{"formula": "SnGeSeS3", "sg": "P1, #1", "case": "-1.5% uniaxial deformation along [001]", "xc": "r2SCANh", "theoretical VBM–CBM gap [eV]": 2.81}
{"formula": "TlErTe2", "sg": "R-3m, #166", "xc": "GGA-PBEsol", "cell length a [Å]": 4.386, "c-axis length [Å]": 23.44, "calculated density [g cm⁻³]": 7.997, "mean distance to the closest neighbouring atom [Å]": 3.130, "lab value": "a = 4.43, c = 24.24 Å (α-NaFeO2 type), density = 7.58 g/cm³ (α-NaFeO2 type, X-ray density)"}
{"formula": "Zr2Nb3N5", "sg": "P-6m2", "xc": "PET-OMat-S (machine-learned potential)", "E_f [eV per atom]": -1.26}
{"formula": "PtTiSi2", "sg": "P2_1/m, #11", "case": "ε_biax = +2.25% in the (001) plane, all other strains zero", "xc": "GGA-PBE", "DOS within ~0.2 eV of E_F [states/eV per atom]": 0.378}
{"formula": "AlTiBi2O6", "sg": "P4/mmm, #123", "xc": "LDA", "remark": "doubtful: it includes the strain energy of another functional's geometry", "E_f [eV per atom]": -2.31}
{"formula": "TaNb2C3", "sg": "P-3m1", "xc": "GGA-PBE", "DOS within ~0.2 eV of E_F [states/eV per atom]": 0.327}
{"formula": "sinoite (Si2N2O)", "case": "-1.2% uniaxial deformation along [100]", "xc": "GGA-PBEsol", "theoretical direct band gap [eV]": 5.343}
{"formula": "ZrHf3O8", "sg": "Pm-3m, #221", "xc": "PBE+U", "average volume per atom [Å3/atom]": 10.9}
{"formula": "Co2HfSi2", "sg": "I4/mmm, #139", "xc": "GGA-PBE", "average volume per atom [Å3/atom]": 13.3}
{"formula": "anti-K2NiF4-type Ba4As2O", "xc": "GGA-PBEsol", "average volume per atom [Å3/atom]": 32.5}
{"formula": "Cu", "sg": "Im-3m, #229", "case": "at 9 gigapascals", "xc": "GFN1-xTB (tight binding)", "H − H_hcp [meV per atom]": 25.44}
{"formula": "anti-CdI2-type Ta2C", "xc": "MACE-MPA-0 (machine-learned potential)", "average volume per atom [Å3/atom]": 13.8, "lab value": "volume = 13.77 Å³/atom (293 K, diffraction)"}
{"formula": "TaZrP2", "sg": "P3m1", "case": "at 6 GPa", "xc": "GGA-PBE", "cell length a [Å]": 3.519, "c-axis length [Å]": 7.645, "calculated density [g cm⁻³]": 6.767, "mean distance to the closest neighbouring atom [Å]": 2.415, "avg. NN distance at the P site (4 neighbors) [Å]": 2.454}
{"formula": "SnMn2FeO6", "sg": "R3, #146", "xc": "MACE-MPA-0 (machine-learned potential)", "remark": "not the ground state", "minimum optical phonon frequency ω_min at the Γ point (imaginary modes negative) [cm-1]": 138.4}
{"formula": "TaMoC2", "sg": "P4/mmm", "xc": "optB86b-vdW", "E_f [eV per atom]": -0.30}
{"formula": "ZnNi4Zr", "sg": "F-43m, #216", "case": "-1.6% uniaxial deformation along [001]", "xc": "SevenNet-0 (machine-learned potential)", "energy relative to the unstrained structure [meV per atom]": 1.136, "σ (uniaxial, tension positive) [GPa]": -1.736}
{"formula": "SnHfS3O", "sg": "Cm, #8", "case": "+3.6% uniaxial deformation along [010]", "xc": "GGA-PBE", "remark": "doubtful", "electron effective mass [m_e]": 0.39}
{"formula": "Mg4TeO7", "sg": "F-43m", "xc": "HSE06@PBE", "theoretical direct band gap [eV]": 2.446}
{"formula": "RhCo", "sg": "P-6m2", "xc": "LDA", "DOS within ~0.2 eV of E_F [states/eV per atom]": 1.586, "average band velocity magnitude at E_F [10⁵ m/s]": 2.855, "spin polarization ratio near the Fermi energy [%]": 19.90, "highest spin magnetic moment among all atomic sites [μ_B]": 1.485}
{"formula": "In3AlAs3Bi", "sg": "Amm2", "xc": "PW91", "minimum optical phonon frequency ω_min at the Γ point (imaginary modes negative) [cm-1]": 18.54}
{"formula": "SnSi4C3Ge2", "sg": "P3m1, #156", "xc": "vdW-DF-cx", "DOS within ~0.2 eV of E_F [states/eV per atom]": 0.215}
{"formula": "Ni6SbSe2", "sg": "I4mm", "case": "on the lattice of Ni6SbTe2", "xc": "optB88-vdW", "DOS within ~0.2 eV of E_F [states/eV per atom]": 0.930}
{"formula": "Ga13Ge2", "sg": "R-3m, #166", "xc": "GGA-PBE", "remark": "doubtful", "DOS within ~0.4 eV of E_F [states/eV per atom]": 0.259}
{"formula": "L11 NiCu", "sg": "R-3m, #166", "xc": "PW91", "remark": "doubtful: it includes the strain energy of another functional's geometry", "E_f [eV per atom]": 0.04}